Calculated properties

Calculations on Ir4Ni4Pd (I4/mmm) with HSE06 yield a volume per atom of 13 A^3/atom.
Calculations on cubic BaCa3O4 (#221) with HSE06 yield a volume per atom of 16 A^3/atom.
Calculations on tetragonal Zr4AuGe (#124) with PBEsol yield a volume per atom of 20 A^3/atom.
Calculations on monoclinic NbV3As4Te4 (#5) with PET-OMat-S (machine-learned potential) yield a volume per atom of 20 A^3/atom.
Calculations on tetragonal Zr4TaN4 (#87) with r²SCAN yield a volume per atom of 13 A^3/atom.
Calculations on tetragonal Ru2PtGa3 (#123) with r2SCAN+rVV10+SOC yield a volume per atom of 14 A^3/atom.
As measured, Ho2O3 (Ia-3) has a volume of 14.80 Å³/atom (diffraction). Calculations on Ho2O3 (P-3m1) with r2SCAN-L (remark: not the ground state) yield a volume per atom of 13 A^3/atom.
Calculations on tetragonal Zr4PtIn2Ga (#139) with PBEsol yield a volume per atom of 20 A^3/atom.
Calculations on triclinic Ni6AgCu (#2) with r²SCAN yield a volume per atom of 11 A^3/atom.
Calculations on rhombohedral Zn2Pt3Si (#166) with PBEsol yield a volume per atom of 15 A^3/atom.
Calculations on Cs2Tl3Br5 (C2/m) with PET-MAD-S 1.6+D3(BJ) (machine-learned potential) yield a volume per atom of 41 A^3/atom.
As measured, Ba2Ag2CoO2Se2 (I4/mmm) has a volume of 19.85 Å³/atom (298 K, diffraction). Calculations on tetragonal Ba2Ag2CoO2Se2 (#139) with SevenNet-l3i5 (machine-learned potential) yield a volume per atom of 21 A^3/atom.
With r2SCAN+rVV10, we obtain for Co3Ru3Ge2Si (P-62m) a volume per atom of 13 A^3/atom.
With r²SCAN, we obtain for trigonal ZrNb2WN4 (#156) a volume per atom of 11 A^3/atom.
Experimentally, V3Se4 (C2/m) has a volume of 18.24 Å³/atom (diffraction). Calculations on V3Se4 (P63/m) with r²SCAN yield a volume per atom of 19 A^3/atom.
With HSE06, we obtain for TaVSi (P-62m) a volume per atom of 15 A^3/atom.
With PBEsol, we obtain for monoclinic Sc4MnCrCo6 (#12) a volume per atom of 13 A^3/atom.
With r²SCAN, we obtain for orthorhombic V11Fe (#71) a volume per atom of 13 A^3/atom.
With SevenNet-l3i5 (machine-learned potential), we obtain for cubic Nb8Mn5Fe3 (#221) a volume per atom of 14 A^3/atom.
With MACE-MPA-0 (machine-learned potential), we obtain for orthorhombic Sr3Ga4 (#71) a volume per atom of 29 A^3/atom.
When BaNbO3 (Pm-3m) is measured, the volume is 13.18 Å³/atom (diffraction). With r²SCAN, we obtain for cubic BaNbO3 a volume per atom of 14 A^3/atom.
With MACE-MPA-0 (machine-learned potential), we obtain for triclinic RbSnCl2I (#2) a volume per atom of 40 A^3/atom.
Calculations on monoclinic NbV2Ga2 (#12) with PET-OMat-S (machine-learned potential) yield a volume per atom of 15 A^3/atom.
With PET-MAD-S 1.6 (machine-learned potential), we obtain for monoclinic Hf6Ni2CO (#12) a volume per atom of 16 A^3/atom.